With r²SCAN+rVV10, we obtain for hexagonal LaBr3 (P63/m) a volume of 31.0 Å³ per atom. When it is measured, the volume is 30.98 Å³/atom (diffraction).